{"compound": "rock-salt ZrC", "space_group": "Fm-3m", "system": "+1.6% biaxial strain in the (110) plane", "method": "DFT (PBEsol)", "cell volume per atom [Å^3/atom]": 13.0, "lab value": "unstrained ZrC (Fm-3m): volume = 12.98 Å³/atom (298 K, diffraction)"}
{"compound": "SnSiO4", "space_group": "I41md, #109", "method": "r2SCAN meta-GGA", "calculated band-gap energy [eV]": 3.22}
{"compound": "HfZrO4", "space_group": "I-4m2", "system": "+3% shear strain between [110] and [001]", "method": "r2SCAN meta-GGA", "static dielectric constant ε_0": 13.9, "lab value": "Hf0.5Zr0.5O2 (orthorhombic Pca2_1 (ferroelectric), Pca21): static permittivity = 32 (film, 10 nm, 300 K, capacitance-electric field measurement)"}
{"compound": "CuCl2 (copper dichloride)", "system": "free-standing 2D crystal", "method": "PBEsol+U", "remark": "doubtful: it relaxed to a cell whose proportions differ from the given one's by over 8%", "magnetization M [μB per atom]": 0.33}
{"compound": "AgAl", "space_group": "R-3m, #166", "system": "started as CuPt type", "method": "PET-MAD-S 1.6 (machine-learned potential)", "energy relative to the Cmmm phase [meV/atom]": -56.44}
{"compound": "HfTiS2Se2", "system": "free-standing 2D crystal, +1.6% biaxial strain in its plane", "method": "r2SCAN meta-GGA", "mean nearest-neighbour (NN) spacing [Å]": 2.517, "separation of the outermost nuclei along the surface normal [Å]": 3.066, "minimum first-shell distance around Ti [Å]": 2.460, "largest Ti–ligand distance in the first coordination shell [Å]": 2.587}
{"compound": "Hf3TiO8", "space_group": "I-42m, #121", "system": "+2.4% uniaxial strain along [110], other dimensions held", "method": "PET-MAD-S 1.6 (machine-learned potential)", "strain energy per atom [meV/atom]": 5.804, "longitudinal stress in uniaxial tension (+) or compression (−) [GPa]": 7.016}
{"compound": "Dy2IrNi", "space_group": "Fm-3m, #225", "system": "+1% uniaxial strain along [001]", "method": "PET-OMat-S (machine-learned potential)", "cell volume per atom [Å^3/atom]": 19.7}
{"compound": "β-GaS", "space_group": "P63/mmc", "system": "-0.75% biaxial strain in the (0001) plane", "method": "GW (G0W0@PBE)", "calculated band-gap energy [eV]": 2.40, "lab value": "unstrained GaS (P63/mmc): band gap = 2.55 eV (derivative of transmittance and reflectance spectra)"}
{"compound": "Gd3CeO4", "space_group": "Amm2, #38", "system": "at 15 GPa", "method": "DFT (PBE)", "magnetization M [μB per atom]": 3.04}
{"compound": "Li2ClBr", "space_group": "Amm2, #38", "method": "DFT (PBEsol)", "calculated E_g^dir [eV]": 4.597}
{"compound": "AlN", "space_group": "P63/mmc", "method": "HSE06 hybrid DFT", "calculated band-gap energy [eV]": 2.88, "lab value": "AlN (phase not stated): band gap = 6.2 eV (extrapolated to 0 K, Varshni fit)"}
{"compound": "CdPbAs2", "space_group": "Aem2, #39", "method": "PET-OMAD-S (machine-learned potential)", "remark": "without LO-TO splitting", "highest Γ-point phonon frequency [1/cm]": 207}
{"compound": "InAlN2", "space_group": "R3m", "method": "PBE0@PBE", "calculated E_g^dir [eV]": 2.388, "lab value": "Al0.5In0.5N (alloy, wurtzite, P63mc): optical gap = 2.56 eV (film, sputtered on sapphire, degenerate n-type 10^20-10^21 cm-3, Burstein-Moss shifted)"}
{"compound": "Ca2AlBiO6", "space_group": "Fm-3m, #225", "system": "at 6 GPa", "method": "r2SCAN meta-GGA", "remark": "doubtful", "calculated E_g^dir [eV]": 1.637}
{"compound": "AgTlTeO3", "space_group": "Iba2, #45", "method": "DFT (PBE)", "direction-averaged hole mass m_h (harmonic mean) [m0]": 4.250}
{"compound": "SiO2 (silicon(IV) oxide)", "space_group": "P6322, #182", "method": "DFT (PBEsol)", "cell parameter a [Å]": 5.077, "c-axis length [Å]": 8.602, "density [g cm⁻³]": 2.078, "mean nearest-neighbour (NN) spacing [Å]": 1.614, "closest interatomic contact involving silicon [Å]": 1.610, "lab value": "a = 5.01 Å (β-tridymite (intermediate)); SiO2 (amorphous, fused quartz glass): density = 2.2 g/cm³ (293 K)"}
{"compound": "RuCoTiSi6", "space_group": "I4mm, #107", "method": "DFT (PBE)", "cell volume per atom [Å^3/atom]": 14.7}
{"compound": "Fe2CoPd3Ni2", "space_group": "Pmmm", "method": "DFT (PBEsol)", "magnetization M [μB per atom]": 1.25}
{"compound": "NbMoS4", "system": "sheet", "method": "rSCAN", "D(E) averaged from about 0.2 eV below to about 0.2 eV above E_F [states/eV per atom]": 0.422}
{"compound": "Bi2ScAlO6", "space_group": "P4/mmm, #123", "system": "at 4 GPa", "method": "DFT (PBEsol)", "calculated band-gap energy [eV]": 0.83}
{"compound": "AuAg", "space_group": "P63/mmc", "method": "DFT (PBEsol)", "D(E) averaged from about 0.2 eV below to about 0.2 eV above E_F [states/eV per atom]": 0.288, "average Fermi velocity [10⁵ m/s]": 8.051}
{"compound": "LaScO3 (lanthanum scandium oxide)", "space_group": "P3m1, #156", "system": "at 8 GPa", "method": "r2SCAN meta-GGA", "cell parameter a [Å]": 3.654, "c-axis length [Å]": 5.672, "density [g cm⁻³]": 5.869, "mean nearest-neighbour (NN) spacing [Å]": 2.175, "minimum first-shell distance around La [Å]": 2.307, "largest La–ligand distance in the first coordination shell [Å]": 2.467, "lab value": "LaScO3 (perovskite, Pnma) at ambient pressure: density = 5.786 g/cm³ (from unit-cell volume)"}
{"compound": "Bi2OSBr2", "space_group": "P-4m2", "method": "PBE+D3(BJ)", "cell volume per atom [Å^3/atom]": 23.4}